Simulation summary

## Sr2ScNbO6 [I4/mmm]
GGA-PBE results
remark: doubtful: it includes the strain energy of another functional's geometry
formation energy per atom: -3.05 eV/atom

## WHfTe4 [P3m1]
GGA-PBE results
remark: doubtful: it includes the strain energy of another functional's geometry
formation energy per atom: -0.29 eV/atom

## aluminium antimonide (AlSb) [Pmmn], +0.8% biaxial strain in the (100) plane
GGA-PBE results
cell length a: 4.018 angstrom
cell length b: 5.729 angstrom
c-axis lattice parameter: 4.169 angstrom
crystal density: 5.146 g/cc
mean nearest-neighbour distance: 2.879 angstrom
shortest bond length from Al to its first coordination sphere: 2.879 angstrom
observed: unstrained AlSb (F-43m): density 4.26 g/cm³ (300 K)

## LiAsCr4O8 [Imm2]
GGA-PBE results
electron band mass: 0.90 mₑ

## Mg1 S1 Sn1 Te1 [P4/mmm]
MACE-MPA-0 (machine-learned potential) results
bulk modulus K: 46 GPa

## Zr2O3Te [Pmm2]
GGA-PBE results
remark: doubtful
directionally averaged hole effective mass (harmonic mean): 0.240 mₑ

## Ge6 O8 Si1 [P63mc]
GGA-PBEsol results
volume per atom: 15.9 Å3/atom

## Ba2 Se3 Sn2 Te3 [Cm]
GGA-PBEsol results
crystal density: 5.603 g/cc
mean nearest-neighbour distance: 2.879 angstrom
cell length a: 16.66 angstrom
cell length b: 5.300 angstrom
c-axis lattice parameter: 7.750 angstrom
β (conventional cell): 101.3 °

## corundum V2O3 [R-3c], at 2 GPa
GGA-PBEsol results
magnetization M: 0.43 μB per atom

## orthorhombic PdSe2 [Pbca]
vdW-DF-cx results
electronic density of states near the Fermi level (within about 0.4 eV): 0.575 states/eV per atom

## ScGe2SbTe5 [P3m1], +2.4% biaxial strain in the (0001) plane
rev-vdW-DF2 results
directionally averaged hole effective mass (harmonic mean): 0.124 mₑ
ΔE vs. the undeformed cell: 7.933 meV atom⁻¹
mean in-plane stress (negative in compression): 1.788 GPa

## AgCd2CCl [P4/mmm]
GGA-PBE results
lowest Γ-point phonon frequency excluding acoustic modes (imaginary reported as negative): -71.72 cm^-1

## Al2 Mo1 [P4/mmm], +1.5% biaxial strain in the (001) plane, other dimensions held
r²SCAN results
remark: without LO-TO splitting
top zone-centre optical mode: 357 cm^-1

## Co1 Pd2 Ru1 Si8 [P4mm]
GGA-PBEsol results
cell length a: 3.847 angstrom
c-axis lattice parameter: 11.86 angstrom
crystal density: 5.652 g/cc
mean nearest-neighbour distance: 2.387 angstrom
shortest bond length from Si to its first coordination sphere: 2.286 angstrom
longest center-to-vertex distance in the Si coordination polyhedron: 2.953 angstrom

## As1 Cr2 Ga1 [P21], +4.5% shear strain between [100] and [010]
PET-OMat-S (machine-learned potential) results
ΔE vs. the undeformed cell: 7.195 meV atom⁻¹
shearing stress: 3.522 GPa

## In4Te2SeS [P3m1], -0.75% biaxial strain in the (0001) plane
vdW-DF-C09 results
volume per atom: 31.2 Å3/atom

## Ca1 O2 Zn1 [R3m], R3m order with 38% unlike pairs
r2SCAN+D3(BJ)-ATM results
formation energy per atom: -2.36 eV/atom

## rock-salt indium mononitride [Fm-3m]
r²SCAN results
theoretical bandgap: 0.42 eV
observed: InN (phase not stated): band gap 0.7 eV (298 K, low doping, approximate)

## KAgV2O6 [C2/c]
PBE+U results
volume per atom: 16.1 Å3/atom

## ordered Mg0.25Zn0.75O [Cm], +4.5% biaxial strain in the (001) plane
rigid-ion Morse (force field) results
volume per atom: 12.1 Å3/atom

## silver metaantimonate (AgSbO3) [R-3], on the lattice of NaSbO3
r²SCAN results
mean nearest-neighbour distance: 2.041 angstrom
⟨d⟩ from the Ag site to its 6 NNs: 2.444 angstrom

## Al1 In1 O3 [Cm]
SevenNet-l3i5+D3(BJ) (machine-learned potential) results
formation energy per atom: -2.21 eV/atom

## C2 Nb1 Zr1 [Pmmn]
MACE-MPA-0 (machine-learned potential) results
bulk modulus K: 297 GPa

## wolframite-type scandium orthotantalate
GGA-PBE results
formation energy per atom: -3.19 eV/atom

## Ag2 Cs3 K1 Sb2 [Pm], -1.5% biaxial strain in the (001) plane
HSE06@PBE results
theoretical minimum direct band gap: 1.641 eV

## Al2 Nb1 Pt1 [I-4m2]
MACE-MPA-0 (machine-learned potential) results
volume per atom: 15.6 Å3/atom

## Li [Im-3m]
GGA-PBEsol results
electronic density of states near the Fermi level (within about 0.2 eV): 0.482 states/eV per atom
mean Fermi speed: 8.319 10⁵ m/s
Drude ħω_p (rms average over x, y and z): 6.724 eV
ρ0λ averaged over transport directions: 9.375 10⁻¹⁶ Ω m²
observed: plasma energy 6.4 eV (by fitting optical data)

## Ag2 Nb1 O6 Ta1 [R-3]
GGA-PBEsol results
theoretical bandgap: 1.43 eV

## C3 Ge1 Sn4 [P3m1], +1.5% biaxial strain in the (11-20) plane
GGA-PBEsol results
strain perpendicular to the (11-20) plane: -1.039 %

## O6 Pb2 Sn1 Zr1 [Pmm2], +1% biaxial strain in the (001) plane, other dimensions held
GGA-PBE results
mean nearest-neighbour distance: 2.150 angstrom
shortest bond length from Zr to its first coordination sphere: 1.976 angstrom
longest center-to-vertex distance in the Zr coordination polyhedron: 2.264 angstrom

## WAs2 [I4/mmm]
PBE+D3(BJ) results
lowest Γ-point phonon frequency excluding acoustic modes (imaginary reported as negative): 139.4 cm^-1

## Fe2 Ni1 Pt1 [Cmmm]
GGA-PBE results
magnetization M: 1.59 μB per atom